DFT results

With MACE-MPA-0 (machine-learned potential), we obtain for hexagonal Cu₃Ni (No. 187) a volume of 12 Å³/atom. Calculations on monoclinic MoWNb₂O₈ (No. 12) with PBE yield a volume of 12 Å³/atom. Measurements on Co (P63/mmc) find a volume of 11.08 Å³/atom (diffraction). With PBEsol, we obtain for α-Co a volume of 10 Å³/atom. Experiment gives SiO2 (P41212) at ambient pressure a volume of 14.35 Å³/atom (diffraction). Calculations on α-cristobalite SiO₂ (at 6 GPa) with PBE yield a volume of 11 Å³/atom. With PBE, we obtain for cubic ordered Ta₀.₇₅Nb₀.₂₅C (No. 221) a volume of 11 Å³/atom. With r2SCAN, we obtain for Y4P2O3 (P-6m2) a volume of 18 Å³/atom. In experiments on AgO (C2/c), the volume is 13.31 Å³/atom (diffraction). Calculations on tetragonal AgO (No. 131) with MACE-MPA-0 (machine-learned potential) yield a volume of 15 Å³/atom. Calculations on rhombohedral Sn₂Pb₃S₂Se₃ (No. 166) (+1% biaxial strain in the (10-10) plane) with PET-MAD-S 1.6 (machine-learned potential) yield a volume of 28 Å³/atom. Calculations on LaPt2GePb (Pmm2) with PET-MAD-S 1.6 (machine-learned potential) yield a volume of 22 Å³/atom. Experimentally, ZrSiO4 (I41/amd) at ambient pressure has a volume of 10.94 Å³/atom (diffraction). Calculations on orthorhombic ZrSiO₄ (No. 65) (at 6 GPa) with MACE-MPA-0 (machine-learned potential) yield a volume of 10 Å³/atom. Experimentally, AlAs (F-43m) has a volume of 22.67 Å³/atom (diffraction). With PBE, we obtain for wurtzite AlAs (No. 186) a volume of 24 Å³/atom. Calculations on monoclinic ordered GeS₀.₅Te₀.₅ (No. 8) (-4.5% uniaxial strain along [010]) with PBEsol yield a volume of 22 Å³/atom. With PET-OMAD-S (machine-learned potential), we obtain for orthorhombic InGaPSb (No. 25) (-1% biaxial strain in the (001) plane) a volume of 27 Å³/atom. When Na3SbS4 (P-421c) is measured, the volume is 23.39 Å³/atom (diffraction). With MACE-MPA-0+D3(BJ) (machine-learned potential), we obtain for c-Na₃SbS₄ a volume of 22 Å³/atom. Calculations on hexagonal SbVS₄ (No. 194) (no spin) with PBE+D3(BJ) yield a volume of 19 Å³/atom. With PET-OMAD-S (machine-learned potential), we obtain for tetragonal Pb₄SnSe₅ (No. 119) a volume of 32 Å³/atom. Calculations on hexagonal AlAg₂BC₂ (No. 187) (at 2 GPa) with PBEsol yield a volume of 12 Å³/atom. Calculations on NaBiH6 (R-3) (+0.75% biaxial strain in the (0001) plane) with MACE-MPA-0 (machine-learned potential) yield a volume of 15 Å³/atom. With PET-MAD-S 1.6+D3(BJ) (machine-learned potential), we obtain for hexagonal MoSSe (No. 186) (+0.75% biaxial strain in the (0001) plane) a volume of 19 Å³/atom. In the lab, Al3Zr (I4/mmm) shows a volume of 17.34 Å³/atom (diffraction). With SevenNet-l3i5 (machine-learned potential), we obtain for D023 Al₃Zr (No. 139) a volume of 17 Å³/atom. With PBEsol, we obtain for tetragonal ordered Sn₀.₅Si₀.₅O₂ (No. 109) a volume of 10 Å³/atom. Calculations on monoclinic NbHfO₄ (No. 7) with PBE yield a volume of 11 Å³/atom. Calculations on Ga4TeSe3 (P3m1) (-1.2% uniaxial strain along [11-20]) with vdW-DF-cx yield a volume of 27 Å³/atom. With PET-OMAD-S (machine-learned potential), we obtain for orthorhombic TiHfCSi (No. 31) (-1.2% biaxial strain in the (001) plane) a volume of 13 Å³/atom. Calculations on tetragonal SnTaSr₂O₆ (No. 123) (at 1.5 GPa) with MACE-MPA-0 (machine-learned potential) yield a volume of 14 Å³/atom. In experiments on KBr (Fm-3m) at ambient pressure, the volume is 35.69 Å³/atom (diffraction). With PBE+D3, we obtain for B1 KBr (at 3 GPa) a volume of 32 Å³/atom. With LDA, we obtain for trigonal In₄PAsSb₂ (No. 156) a volume of 30 Å³/atom. Calculations on tetragonal VTi₃O₈ (No. 115) (+0.8% uniaxial strain along [001]) with PET-OMat-S (machine-learned potential) yield a volume of 12 Å³/atom. With SevenNet-0 (machine-learned potential), we obtain for tetragonal SnCe₂SiO₈ (No. 119) (+2% biaxial strain in the (110) plane) a volume of 14 Å³/atom. Calculations on orthorhombic TiSnO₃ (No. 74) with PBE yield a volume of 12 Å³/atom. Calculations on monoclinic Ni₃Sb₂PBr (No. 5) (+0.75% uniaxial strain along [100]) with PBEsol yield a volume of 17 Å³/atom. Calculations on orthorhombic MoW₆ (No. 69) with PBEsol yield a volume of 16 Å³/atom.